Formula, Symmetry, System, lab value, Method, Remark, Result
In3Ga4AlAs8, Pm, "+2% biaxial strain in the (010) plane, other dimensions held", -, CAM-B3LYP, -, calculated E_gap 2.63 eV
Mn2IrCo2PdGa2, P-4m2, +2.4% biaxial strain in the (001) plane, -, r2SCAN meta-GGA, -, lattice parameter a 4.311 Å; lattice parameter c 5.753 Å; mass density 10.34 g cm⁻³; nearest-neighbor distance averaged over all atoms 2.587 Å; shortest Pd nearest-neighbour distance 2.597 Å; longest Pd–X distance (X = first-shell neighbor) 2.601 Å
LaCoAl6, P4/mmm, on the lattice of LaCoGa6, -, r2SCAN+SOC, -, electronic density of states near the Fermi level (within about 0.2 eV) 0.383 states/eV per atom
C2HBr5, Pnma, at 1.5 GPa, -, r2SCAN+D3(BJ), -, harmonic average of the effective mass of holes over crystal directions 2.023 m_e
Sc6InGaN8, C2, -, -, DFT-LDA, doubtful: it includes the strain energy of another functional's geometry, formation energy -1.79 eV atom⁻¹
Hf2Co2Ag, P4/mbm, -, -, PET-OMat-S (machine-learned potential), -, c44 59.22 GPa; ν_H 0.343; v_L (polycrystal) 4.193 km s⁻¹; transverse sound velocity v_t of the polycrystalline aggregate 2.050 km s⁻¹; elastic Debye temperature θ_D 271.2 K
YPdSi, P63/mmc, -, -, rev-vdW-DF2, -, volume 19.3 A^3/atom
Pb7Si2C3, Cm, -, -, DFT (PBEsol), -, volume 25.2 A^3/atom
C6H2B2Cl2S4, P-1, at 2 GPa, -, HSE06+D3, doubtful: two programs disagree under rVV10, effective mass of electrons 1.30 m_e
ZrV2N, Cmmm, -, -, r2SCAN meta-GGA, -, calculated E_gap 0.00 eV
Cd4Se3Te, Cm, +1.2% biaxial strain in the (100) plane, -, DFT-LDA, doubtful: the gap is so narrow that the bands may be crossed or inverted, calculated minimum vertical band gap 0.110 eV
GdCuSi, P63/mmc, -4.5% biaxial strain in the (10-10) plane, -, DFT (PBEsol), -, electronic density of states near the Fermi level (within about 0.2 eV) 0.334 states/eV per atom; spin polarisation in the vicinity of the Fermi level 40.19 %; max. atomic spin moment m_s 6.814 Bohr magnetons; ΔE vs. the undeformed cell 50.17 meV per atom; average in-plane stress (σ_xx + σ_yy)/2 (tensile > 0) -10.18 GPa
UAsS, I4/mmm, -, -, DFT (PBEsol), -, electronic density of states near the Fermi level (within about 0.2 eV) 1.657 states/eV per atom; spin polarisation in the vicinity of the Fermi level 74.21 %; Voigt–Reuss–Hill shear modulus 61.26 GPa; Hill-averaged Young's modulus 154.6 GPa; c11 180.2 GPa; c12 122.4 GPa
Au3CuS2, I41/amd, -, -, r2SCAN meta-GGA, -, volume 20.1 A^3/atom
GaSc7N8, R-3m, -, -, SevenNet-0 (machine-learned potential), -, Voigt–Reuss–Hill shear modulus 98.88 GPa; Hill-averaged Young's modulus 252.5 GPa; c11 321.2 GPa; c12 127.5 GPa; c13 113.9 GPa; c33 343.6 GPa
Sr2Mg2ZnHg3Si4, Pm, -, -, PET-OMAD-S (machine-learned potential), -, volume 21.4 A^3/atom
Ta3NbW2Co2, Pmm2, on the lattice of Ta3NbW2Ru2, -, r2SCAN+rVV10, -, calculated E_gap 0.00 eV
TiPdSi, Pnma, -, -, DFT (PBEsol), -, Voigt–Reuss–Hill shear modulus 95.25 GPa; Hill-averaged Young's modulus 243.3 GPa; ν_H 0.277; v_L (polycrystal) 6.652 km s⁻¹; transverse sound velocity v_t of the polycrystalline aggregate 3.692 km s⁻¹; elastic Debye temperature θ_D 502.7 K
tungsten diboride, R-3m, -, WB2 (P6/mmm): volume = 8.03 Å³/atom (diffraction), r2SCAN+SOC, -, volume 9.5 A^3/atom
Ge2H6O2Se, Cmcm, on the lattice of Ge2H6O2S, -, rVV10, -, calculated E_gap 2.04 eV
MgCd2HgTe4, P3m1, P3m1 order with 40% unlike pairs, -, SevenNet-0 (machine-learned potential), -, energy measured from that of the P3m1 ordering with an unlike-pair fraction of 20% -2.883 meV per atom
CsBiSSe, R3m, -1.6% biaxial strain in the (0001) plane, -, DD-r2SCANH, -, calculated E_gap 2.20 eV
CdHg3STe3, Pmm2, -, -, DFT (PBEsol), -, bulk modulus 45 GPa
AlSF, P-1, -, -, HSE06+D3(BJ), -, calculated E_gap 5.10 eV